Calculated properties

rev-vdW-DF2 gives MnHfO2Br2 (Pmm2, no. 25) an a-axis lattice constant of 3.571 Å, a b lattice parameter of 3.966 Å, a unit cell dimension c of 8.595 Å, a density of 5.801 g/cm^3, a mean nearest-neighbour (NN) spacing of 2.256 Å and a smallest first-neighbour distance of manganese of 2.181 Å.

DFT-PBEsol gives Y3Hf3CoHg2 (Amm2, no. 38) (-0.8% [010] uniaxial strain) an a-axis lattice constant of 3.482 Å, a b lattice parameter of 14.12 Å, a unit cell dimension c of 8.270 Å, a density of 10.31 g/cm^3, a mean nearest-neighbour (NN) spacing of 2.812 Å and a smallest first-neighbour distance of cobalt of 2.497 Å.

DFT-PBE gives TiSi2O6 (C222, no. 21) ((001) biaxial strain, ε = -1%) an a-axis lattice constant of 5.127 Å, a b lattice parameter of 9.397 Å, a unit cell dimension c of 5.928 Å, a density of 2.326 g/cm^3, a mean nearest-neighbour (NN) spacing of 1.647 Å and a smallest first-neighbour distance of silicon of 1.622 Å.

DFT-PBE gives YbCrMnBi2 (P3m1, no. 156) an a-axis lattice constant of 4.434 Å, a unit cell dimension c of 7.849 Å, a density of 8.673 g/cm^3, a mean nearest-neighbour (NN) spacing of 2.863 Å, a smallest first-neighbour distance of bismuth of 2.778 Å and a longest Bi bond length in the first coordination shell of 2.828 Å.

DFT-r2SCAN predicts that Cd3Al2Sn3C2 (P-6m2) (at 3 GPa) has an a-axis lattice constant of 3.897 Å, a unit cell dimension c of 15.67 Å, a density of 6.215 g/cm^3, a mean nearest-neighbour (NN) spacing of 2.368 Å and an average Sn-site bond length (first coordination sphere) of 2.224 Å.

DFT-r2SCAN gives Ru3SiGe4 (P3m1, no. 156) ((0001) biaxial strain, ε = -0.75%) an a-axis lattice constant of 3.869 Å, a unit cell dimension c of 10.82 Å, a density of 7.364 g/cm^3, a mean nearest-neighbour (NN) spacing of 2.420 Å, a smallest first-neighbour distance of silicon of 2.387 Å and a longest Si bond length in the first coordination shell of 2.578 Å.

DFT (LDA) gives MnCoGa2 (Fm-3m, no. 225) an a-axis lattice constant of 5.684 Å, a density of 9.163 g/cm^3 and a mean nearest-neighbour (NN) spacing of 2.461 Å. Measurements on it find a = 5.828 Å (polycrystal, 295 K, synchrotron powder X-ray diffraction).

DFT-PBE gives MnP-type iron monoarsenide (Pnma, no. 62) ((010) biaxial strain, ε = +2.4%) an a-axis lattice constant of 5.599 Å, a b lattice parameter of 3.210 Å, a unit cell dimension c of 6.190 Å, a density of 7.808 g/cm^3, a mean nearest-neighbour (NN) spacing of 2.366 Å and a smallest first-neighbour distance of iron of 2.366 Å. Experimentally, FeAs (Pnma) has a = 5.44, b = 3.371, c = 6.026 Å (diffraction, on the paper's own axes). Experimentally, unstrained FeAs (orthorhombic, Pnma) has a density of 7.85 g/cm³.

DFT-PBE gives Gd3CSb (Pm-3m, no. 221) an a-axis lattice constant of 4.930 Å, a density of 8.391 g/cm^3, a mean nearest-neighbour (NN) spacing of 2.669 Å, a smallest first-neighbour distance of antimony of 3.486 Å and a longest Sb bond length in the first coordination shell of 3.486 Å.

DFT-PBE gives Li2MgSnGe2 (R3m) (-0.8% biaxial strain in the (0001) plane) an a-axis lattice constant of 4.464 Å, a unit cell dimension c of 22.14 Å, a density of 3.939 g/cm^3, a mean nearest-neighbour (NN) spacing of 2.671 Å, a smallest first-neighbour distance of tin of 2.678 Å and a longest Sn bond length in the first coordination shell of 3.326 Å.

DFT-PBE gives LaTaO4 (Cmc21) (-1.2% biaxial strain in the (001) plane) an a-axis lattice constant of 3.924 Å, a b lattice parameter of 14.81 Å, a unit cell dimension c of 5.731 Å, a density of 7.653 g/cm^3, a mean nearest-neighbour (NN) spacing of 2.032 Å and a smallest first-neighbour distance of tantalum of 1.913 Å. As measured, LaTaO4 (Cmc21) has a = 3.946, b = 14.706, c = 5.664 Å (diffraction, on the paper's own axes).

DFT-PBE predicts that YSc2AlN4 (R3m, no. 160) has an a-axis lattice constant of 3.205 Å, a unit cell dimension c of 31.15 Å, a density of 4.705 g/cm^3 and a mean nearest-neighbour (NN) spacing of 2.236 Å.

PBE+D3(BJ) gives Ga2TeSe (R3m, no. 160) an a-axis lattice constant of 3.940 Å, a unit cell dimension c of 24.33 Å, a density of 5.269 g/cm^3 and a mean nearest-neighbour (NN) spacing of 2.518 Å.

DFT-PBEsol gives Ba2ZnTeO6 (Fm-3m, no. 225) an a-axis lattice constant of 8.142 Å, a density of 6.935 g/cm^3, a mean nearest-neighbour (NN) spacing of 2.154 Å, a smallest first-neighbour distance of oxygen of 1.952 Å and a longest O bond length in the first coordination shell of 2.119 Å.

DFT-PBEsol gives Sc7AlN8 (C2/m, no. 12) (-1.2% [100] uniaxial strain) an a-axis lattice constant of 13.52 Å, a b lattice parameter of 3.140 Å, a unit cell dimension c of 10.35 Å, a density of 4.364 g/cm^3, a mean nearest-neighbour (NN) spacing of 2.172 Å and a smallest first-neighbour distance of scandium of 2.177 Å.

DFT-r2SCAN gives Mg3Zn2CdO6 (Pm, no. 6) (-2.4% [010] uniaxial strain) an a-axis lattice constant of 5.746 Å, a b lattice parameter of 3.196 Å, a unit cell dimension c of 8.119 Å, a density of 4.590 g/cm^3, a mean nearest-neighbour (NN) spacing of 1.980 Å and a smallest first-neighbour distance of magnesium of 1.944 Å.